Computed values

tetragonal Au2CuAl (I-4m2, No. 119); PET-MAD-S 1.6 (machine-learned potential); volume: 15 Å³ per atom
trigonal MgZnO2 (P3m1, No. 156), +2.4% uniaxial strain along [0001]; PET-OMAD-S+D3(BJ) (machine-learned potential); volume: 12 Å³ per atom
trigonal YAl4BN6 (P3m1, No. 156); PET-OMat-S (machine-learned potential); volume: 11 Å³ per atom
hexagonal ReSTe (P-6m2, No. 187); PBE+D3(BJ); energy of formation: -0.1 eV per atom
orthorhombic Ti4CN3 (Cmmm, No. 65), +1.6% biaxial strain in the (010) plane, other dimensions held; PBEsol; density of states within about 0.2 eV of the Fermi level: 0.371 states/eV per atom; energy relative to the unstrained cell: 10.43 meV/atom; mean in-plane stress, positive in tension: 10.80 GPa
tetragonal Sr2RuGeO6 (I4/m, No. 87), on the lattice of Sr2RuSnO6; r2SCAN; net moment: 0.2 μB per atom
AlCu2InO4 (P-3m1); r2SCAN+D3(BJ); shear modulus (Hill average): 52.44 GPa; Young's modulus (Hill average): 141.9 GPa; elastic constant C11: 216.6 GPa; elastic constant C12: 92.48 GPa; elastic constant C13: 112.8 GPa
monoclinic Sn3GeSi2N8 (Pm, No. 6), +1.5% uniaxial strain along [010]; PBE (remark: doubtful); hole mass (harmonic mean over directions): 1.687 m_e
rhombohedral AuBiAsCl (R3m, No. 160); LDA; computed smallest direct gap: 0.927 eV
Cd4SSe2Te (Pmm2); PBEsol; longest distance from Se to its first shell of neighbours: 2.646 Å
orthorhombic Ba2In2O5 (Ima2, No. 46), -2.25% uniaxial strain along [100], other dimensions held; PET-MAD-S 1.6 (machine-learned potential); energy relative to the unstrained cell: 4.406 meV/atom; uniaxial stress, positive in tension: -3.727 GPa
tetragonal VTaO4 (I4_1md, No. 109), +2% biaxial strain in the (001) plane; LDA; net moment: 0.3 μB per atom
monoclinic Li3Mn5Ag4O12 (C2/m, No. 12); PBE+U; lattice constant a: 5.431 Å; lattice constant b: 8.859 Å; lattice constant c: 12.36 Å; β of the conventional cell: 101.7 °
orthorhombic RuCo2PtAl4 (Cmmm, No. 65), -0.5% biaxial strain in the (001) plane; revPBE; density of states within about 0.2 eV of the Fermi level: 0.348 states/eV per atom
SbNbC2, sheet, +1.2% uniaxial strain in its plane, at right angles to a shortest lattice vector; PBE (remark: doubtful); ionization potential: 5.9 eV
hexagonal HfB2, at 8 GPa; PBEsol; volume: 9 Å³ per atom [measured: HfB2 (P6/mmm) at ambient pressure: volume = 9.90 Å³/atom (diffraction)]